DFT results

- Cu4Pr3Ba2 in No. 71: r2SCAN+rVV10 volume 30.2 Å³/atom
- Ir4OsNiTa3Y3Sb6 in No. 25: r²SCAN volume 21.1 Å³/atom
- GdMgRuB6 in P2/m: r²SCAN volume 10.2 Å³/atom
- Pt2B in No. 58: r²SCAN volume 13.1 Å³/atom
- Ti2PN in P63/mmc: r²SCAN volume 12.1 Å³/atom
- Be2CuO2F in No. 166: r2SCAN+U volume 8.4 Å³/atom
- ZnBi5PbLi5Cl24 in No. 82: r2SCAN+rVV10 volume 23.7 Å³/atom
- Ir3LuTe2 in No. 164: r2SCAN+D4 volume 20.4 Å³/atom
- CsRb3Te3S3 in P1: r2SCAN+rVV10 volume 35.1 Å³/atom
- Nb2TaHfC2N2 in No. 139: r²SCAN volume 11.2 Å³/atom
- LuAgMgTe3 in R3m: r²SCAN volume 31.9 Å³/atom
- YAB (YAl3(BO3)4) in R32: r2SCAN+rVV10 volume 8.9 Å³/atom [measured: volume = 9.03 Å³/atom (diffraction)]
- Ge3Si in Pmc21: HSE06 volume 22.1 Å³/atom
- Zr3Nb3O in Fd-3m: r²SCAN volume 17.8 Å³/atom
- MoVLaCaO6 in No. 4: r²SCAN volume 12.0 Å³/atom
- Cu3GeS4 in Pmn21: r2SCAN+rVV10 volume 17.7 Å³/atom [measured: Cu3GeS4 (C2/c): volume = 28.57 Å³/atom (296 K, diffraction)]
- LiZnGe in Pnma, no spin: r²SCAN volume 16.5 Å³/atom [measured: LiZnGe (P-6m2): volume = 16.49 Å³/atom (diffraction)]
- Tc2CrTi in No. 225: r²SCAN volume 13.7 Å³/atom
- Nb3FeBi2O12 in No. 7: r2SCAN+U volume 12.7 Å³/atom
- V2ThCaO8 in No. 119: r2SCAN+U volume 14.2 Å³/atom
- InCdMg5NaO8 in No. 71: r2SCANh volume 10.5 Å³/atom
- Fe3Sn2S2 in R-3m: r²SCAN volume 17.0 Å³/atom
- Sn2SbS2I3 in No. 36: HSE06+D3 volume 29.8 Å³/atom
- SnPo in Fm-3m: r2SCAN+rVV10 volume 33.7 Å³/atom